DFT results

Q: What does PBEsol give for SnGe5N8 (Pm)?
A: The lattice constant a is 8.101 Å, the lattice constant b is 3.137 Å, the lattice constant c is 8.198 Å, the density is 5.421 g/cm³, the mean distance to the nearest neighbour is 1.850 Å and the β of the conventional cell is 119.1 °.

Q: What does LDA give for TiKSSe (Pmm2)?
A: The lattice constant a is 3.896 Å, the lattice constant b is 4.041 Å, the lattice constant c is 7.155 Å, the density is 2.919 g/cm³ and the mean distance to the nearest neighbour is 2.503 Å.

Q: What does PBEsol give for V3TaO8 (Cmmm)?
A: The lattice constant a is 6.489 Å, the lattice constant b is 6.522 Å, the lattice constant c is 5.799 Å, the density is 6.249 g/cm³, the mean distance to the nearest neighbour is 1.935 Å and the shortest distance from Ta to its first shell of neighbours is 1.984 Å.

Task: estimate the PBE+D3(BJ) result for Mo2SSe2Te (P3m1) ((0001) plane strained biaxially by -0.75%).
Answer: lattice constant a 3.273 Å, lattice constant c 12.82 Å, density 7.110 g/cm³, mean distance to the nearest neighbour 2.516 Å, shortest distance from S to its first shell of neighbours 2.407 Å and longest distance from S to its first shell of neighbours 2.407 Å

Task: estimate the PBE result for a nanosheet of SnZrS4.
Answer: lattice constant a 3.680 Å, lattice constant b 6.483 Å, mean distance to the nearest neighbour 2.572 Å and height between the outermost atoms 2.929 Å

Task: estimate the PBEsol result for Sn2Cu3Ag3 (Pmm2).
Answer: lattice constant a 4.490 Å, lattice constant b 5.801 Å, lattice constant c 4.957 Å, density 9.667 g/cm³, mean distance to the nearest neighbour 2.732 Å and shortest distance from Ag to its first shell of neighbours 2.720 Å

Task: estimate the PBE result for SrCaHfAlO6 (F-43m).
Answer: lattice constant a 7.901 Å, density 5.780 g/cm³, mean distance to the nearest neighbour 2.091 Å, shortest distance from O to its first shell of neighbours 1.895 Å and longest distance from O to its first shell of neighbours 2.056 Å

Task: estimate the PBEsol result for Si2CGe (Cm) ((010) plane strained biaxially by -2%).
Answer: lattice constant a 12.35 Å, lattice constant b 3.522 Å, lattice constant c 5.999 Å, density 3.962 g/cm³, mean distance to the nearest neighbour 2.021 Å and shortest distance from Ge to its first shell of neighbours 2.268 Å

Task: estimate the LDA result for MnTiPb2O6 (P4/mmm) (-2.4% strain applied along the [110] axis).
Answer: lattice constant a 3.816 Å, lattice constant c 7.677 Å, density 9.111 g/cm³, mean distance to the nearest neighbour 2.044 Å, shortest distance from O to its first shell of neighbours 1.861 Å and longest distance from O to its first shell of neighbours 1.977 Å

Q: What does PBEsol give for Sc2Cu2S3Se (C2) (-2% strain applied along the [100] axis)?
A: The lattice constant a is 12.24 Å, the lattice constant b is 5.565 Å, the lattice constant c is 5.381 Å, the density is 3.894 g/cm³, the mean distance to the nearest neighbour is 2.333 Å and the shortest distance from Cu to its first shell of neighbours is 2.271 Å.

Q: What does PBEsol give for Ti3WC4 (R-3m)?
A: The lattice constant a is 3.040 Å, the lattice constant c is 29.92 Å, the density is 7.812 g/cm³, the mean distance to the nearest neighbour is 2.148 Å, the shortest distance from W to its first shell of neighbours is 2.156 Å and the longest distance from W to its first shell of neighbours is 2.156 Å.

Q: What does PBEsol give for LaNaS2 (I4_1/amd) (initially I41/amd)?
A: The lattice constant a is 5.731 Å, the lattice constant c is 12.06 Å, the density is 3.789 g/cm³, the mean distance to the nearest neighbour is 2.854 Å and the shortest distance from La to another atom is 2.849 Å.

Task: estimate the PBEsol result for Ta2TiPbSe8 (Cm) ((001) plane strained biaxially by +0.8%).
Answer: lattice constant a 18.77 Å, lattice constant b 5.032 Å, lattice constant c 6.851 Å, density 6.455 g/cm³, mean distance to the nearest neighbour 2.465 Å and shortest distance from Se to its first shell of neighbours 2.360 Å

Q: What does PBE+U give for Sr4V3RuO12 (Im-3m)?
A: The lattice constant a is 7.835 Å.

Task: estimate the r²SCAN+D3(BJ) result for WSeTe (P-3m1).
Answer: lattice constant a 3.414 Å, lattice constant c 13.62 Å, density 9.430 g/cm³ and mean distance to the nearest neighbour 2.601 Å

Experimentally, FeLaO3 (perovskite, Pnma) has a density of 6.631 g/cm³ (from unit-cell volume).
Task: estimate the PBEsol result for FeLaO3 (Pm-3m).
Answer: lattice constant a 3.808 Å, density 7.303 g/cm³ and mean distance to the nearest neighbour 2.061 Å

Task: estimate the PBEsol result for TiNbN2 (P-6m2) (at 2 GPa).
Answer: lattice constant a 2.929 Å, lattice constant c 5.286 Å, density 7.136 g/cm³, mean distance to the nearest neighbour 2.138 Å and mean distance from the Nb site to its 6 nearest neighbours 2.162 Å

Q: What does PBE give for NbOS (Cmmm) (under 9 GPa)?
A: The lattice constant a is 6.657 Å, the lattice constant b is 8.473 Å, the lattice constant c is 3.161 Å, the density is 5.251 g/cm³, the mean distance to the nearest neighbour is 2.160 Å and the shortest distance from O to its first shell of neighbours is 2.026 Å.

Task: estimate the rev-vdW-DF2 result for GeBi2Sb2Te7 (P3m1) (-0.8% biaxial strain in the (0001) plane).
Answer: lattice constant a 4.312 Å, lattice constant c 24.03 Å, density 6.984 g/cm³, mean distance to the nearest neighbour 3.047 Å, shortest distance from Te to its first shell of neighbours 3.002 Å and longest distance from Te to its first shell of neighbours 3.266 Å

Task: estimate the PBE result for ScGeSbTe4 (Cmme).
Answer: lattice constant a 8.482 Å, lattice constant b 11.85 Å, lattice constant c 8.610 Å, density 5.753 g/cm³ and mean distance to the nearest neighbour 2.974 Å

Q: What does r2SCAN give for Ni3IrSi4 (Pm) ((010) plane strained biaxially by -0.75%)?
A: The lattice constant a is 5.155 Å, the lattice constant b is 3.391 Å, the lattice constant c is 5.741 Å, the density is 7.954 g/cm³, the mean distance to the nearest neighbour is 2.301 Å and the shortest distance from Si to its first shell of neighbours is 2.260 Å.

Experiment gives unstrained SiC (6H, P63mc) a density of 3.217 g/cm³ (X-ray). Experiment gives unstrained SiC (α, 6H, P63mc) a = 3.073, c = 15.07 Å.
Q: What does PBEsol give for 6H-SiC ((0001) plane strained biaxially by +3%)?
A: The lattice constant a is 3.173 Å, the lattice constant c is 15.03 Å, the density is 3.049 g/cm³, the mean distance to the nearest neighbour is 1.896 Å, the shortest distance from Si to its first shell of neighbours is 1.894 Å and the longest distance from Si to its first shell of neighbours is 1.932 Å.

Q: What does r2SCAN give for TiZrN2 (R-3m)?
A: The lattice constant a is 3.133 Å, the lattice constant c is 15.27 Å, the density is 6.413 g/cm³ and the mean distance to the nearest neighbour is 2.189 Å.

Experimentally, BN (hexagonal, P63/mmc) at ambient pressure has a = 2.51, c = 6.69 Å (293 K) and a density of 2.28 g/cm³.
Q: What does rev-vdW-DF2 give for hexagonal BN (under 3 GPa)?
A: The lattice constant a is 2.503 Å, the lattice constant c is 6.168 Å, the density is 2.463 g/cm³ and the mean distance to the nearest neighbour is 1.445 Å.

Measurements on Cr2As (P4/nmm) find a = 3.6, c = 6.34 Å (Cu2Sb type) and a density of 7.04 g/cm³ (tetragonal, 298 K).
Task: estimate the LDA result for Cr2As (P4/nmm).
Answer: lattice constant a 3.458 Å, lattice constant c 6.191 Å, density 8.026 g/cm³, mean distance to the nearest neighbour 2.405 Å, shortest distance from Cr to its first shell of neighbours 2.385 Å and longest distance from Cr to its first shell of neighbours 2.664 Å

Task: estimate the PBE result for HfWVC3 (P3m1).
Answer: lattice constant a 3.128 Å, lattice constant c 7.531 Å, density 11.70 g/cm³ and mean distance to the nearest neighbour 2.171 Å

Task: estimate the PBE result for Ga2CdZn2GeO8 (Cm).
Answer: lattice constant a 17.72 Å, lattice constant b 3.199 Å, lattice constant c 5.804 Å, density 5.906 g/cm³, mean distance to the nearest neighbour 1.970 Å and β of the conventional cell 94.52 °

Task: estimate the rev-vdW-DF2 result for AlBN2 (Pmmn) (under 3 GPa).
Answer: lattice constant a 2.761 Å, lattice constant b 5.150 Å, lattice constant c 5.057 Å, density 3.038 g/cm³, mean distance to the nearest neighbour 1.558 Å and shortest distance from N to its first shell of neighbours 1.460 Å

In experiments on Al (Fm-3m), a = 4.05 Å (face-centered cubic) and the density is 2.7 g/cm³ (cubic, 293 K).
Task: estimate the PBE result for Al.
Answer: lattice constant a 4.042 Å, density 2.714 g/cm³, mean distance to the nearest neighbour 2.858 Å and shortest distance from Al to another atom 2.858 Å

Experimentally, unstrained MgCsCl3 (P63/mmc) has a = 7.26, c = 6.18 Å (single crystal, single-crystal X-ray diffraction). Experimentally, unstrained MgCsCl3 (hexagonal, CsNiCl3 type, P63/mmc) has a density of 3.07 g/cm³ (single crystal, directly measured density).
Q: What does PBE give for hexagonal MgCsCl3 (+1.5% strain applied along the [0001] axis)?
A: The lattice constant a is 7.435 Å, the lattice constant c is 6.352 Å, the density is 2.879 g/cm³, the mean distance to the nearest neighbour is 2.766 Å, the shortest distance from Cl to its first shell of neighbours is 2.527 Å and the longest distance from Cl to its first shell of neighbours is 2.527 Å.

Q: What does r2SCAN give for NbBa2ScO6 (P4/mmm) ((001) plane strained biaxially by -1.6%)?
A: The lattice constant a is 4.050 Å, the lattice constant c is 8.392 Å, the density is 6.134 g/cm³, the mean distance to the nearest neighbour is 2.158 Å, the shortest distance from Sc to its first shell of neighbours is 2.025 Å and the longest distance from Sc to its first shell of neighbours is 2.244 Å.

Q: What does LDA give for Pb3Sn (P3m1)?
A: The lattice constant a is 4.724 Å, the lattice constant c is 7.808 Å, the density is 8.148 g/cm³, the mean distance to the nearest neighbour is 2.891 Å, the shortest distance from Pb to its first shell of neighbours is 2.881 Å and the longest distance from Pb to its first shell of neighbours is 2.949 Å.